Calculated properties

With GGA-PBE, we obtain for Si4SnGe3 (Pm-3m) a density of states N(E) averaged over approximately EF ± 0.4 eV of 0.582 states/eV per atom.

Calculations on the (001) surface of CrTe (Fm-3m) (14.3 Å film) with BLYP (remark: doubtful: it includes the strain energy of another functional's geometry) yield a specific surface energy of 0.11 J m-2.

With GGA-PBEsol, we obtain for B4Sb3P (P-43m) (remark: doubtful: it includes the strain energy of another functional's geometry) an energy relative to the composition-weighted average of BP and BSb in their F-43m forms of 86.66 meV/atom.

Calculations on Si2GeS6 (C2) with PET-OMAD-S+D3(BJ) (machine-learned potential) yield a G_VRH of 15.97 GPa, an aggregate Young's modulus Y (VRH) of 41.91 GPa, a highest Gamma-point phonon wavenumber of the calculated cell of 541.9 cm-1, an energy relative to the composition-weighted average of SiS2 and GeS2 in their P3221 forms of -0.863 meV/atom, an isotropic Poisson ratio (VRH) of 0.312 and an aggregate compressional wave velocity VP of 4.485 km/s.

With GGA-PBE, we obtain for WMoSi4 (C2/m) (remark: doubtful: it includes the strain energy of another functional's geometry) an enthalpy of formation of -0.41 eV atom⁻¹.

With GGA-PBE, we obtain for MgZn4O5 (R-3m) a cell parameter a of 3.057 Å and a unit-cell parameter c of 37.38 Å.

Calculations on Ta incorporated on the W sublattice (TaW) in CrWN2 (Pmm2) (dopant: Ta, 12.5%) with GGA-PBEsol yield a cell parameter a of 2.741 Å, a b-axis lattice constant of 2.777 Å, a unit-cell parameter c of 4.778 Å, a ⟨d⟩ from the doped site to its 6 NNs of 2.139 Å and an atomic volume change ΔΩ/Ω0 of 0.397 %.

With revPBE+D3(BJ), we obtain for MgSiO3 (magnesium metasilicate) (C2/m) (remark: doubtful) a hole effective mass (harmonic mean over directions) of 7.811 m0.

With GGA-PBE, we obtain for the (11-20) face of hexagonal tungsten carbide (thickness t = 8.8 Å) a work function φ of 4.67 eV. As measured, WC (P-6m2) has a work function of 4.3 eV (approximate value).

Calculations on a 2D sheet of MoSeTe (R3m) (3 layers thick) with HSE06@PBE (remark: doubtful) yield a valence band maximum below the vacuum level of 3.68 eV.

With DFT-LDA, we obtain for the (010) face of CsNC (Amm2) (thickness t = 8.6 Å) (remark: doubtful: it includes the strain energy of another functional's geometry) a specific surface energy of 0.20 J m-2.

With PET-OMat-S+D3(BJ) (machine-learned potential), we obtain for a neutral vacancy on the N sublattice (VN) (next to 6 Sc) in Y2Sc2AlN5 (R-3m) (pure-element reservoirs, 30-atom supercell) an energy of formation of 3.81 eV.

Calculations on SiGe3C4 (P-43m) with r²SCAN yield a S-wave velocity of the polycrystalline material of 5.662 km/s and a Debye temperature ΘD from the average sound velocity of 819.6 K.

With GGA-PBE, we obtain for the (110) face of NbC (niobium carbide) (F-43m) (thickness t = 3.4 Å) a density of states N(E) averaged over approximately EF ± 0.2 eV of 1.018 states/eV per atom.

With GGA-PBE, we obtain for a neutral Cu interstitial defect (Cu_{i}) in Ge5Si7 (Cm) (24-atom cell, Ge-rich growth conditions) an energy of formation of 1.50 eV.

Calculations on TaSbNbVO10 (Pm) with revPBE (remark: doubtful: it includes the strain energy of another functional's geometry) yield an energy relative to the composition-weighted average of Ta2NbVO10 and Sb2NbVO10 in their Pm forms of 3.020 meV/atom.

With WC, we obtain for the (110) surface of Fe3Si (Fm-3m) (3.9 Å film) a work function φ of 4.62 eV.

Calculations on TaWCN (Cm) with GGA-PBEsol yield a density of states N(E) averaged over approximately EF ± 0.4 eV of 0.110 states/eV per atom.

Calculations on Zn2PBr (R3m) with PET-OMAD-S+D3(BJ) (machine-learned potential) yield a lowest zone-center optical phonon frequency (negative if imaginary) of 43.38 cm-1.

Calculations on cubic lanthanum dihydride with revPBE+D3(BJ) yield an enthalpy of formation of -0.63 eV atom⁻¹. When LaH2 (Fm-3m) is measured, the formation enthalpy is -208 kJ/mol (roughly).

Calculations on Sc4O3SeS2 (C2) with GGA-PBE yield an enthalpy of formation of -2.44 eV atom⁻¹.

With GGA-PBE, we obtain for B2 CoFe (Pm-3m) (remark: doubtful) a density of states N(E) averaged over approximately EF ± 0.2 eV of 0.644 states/eV per atom.

With PBE+D3(BJ), we obtain for the neutral Te self-interstitial (Te_{i}) in In8TeSSe6 (Cm) (supercell of 32 atoms) a largest displacement magnitude among host-lattice atoms of 1.246 Å.

With PBE+D3(BJ), we obtain for As incorporated on the Te sublattice (AsTe) in WHfS2Te2 (P-6m2) (1 out of 8) a density of states N(E) averaged over approximately EF ± 0.4 eV of 0.492 states/eV per atom.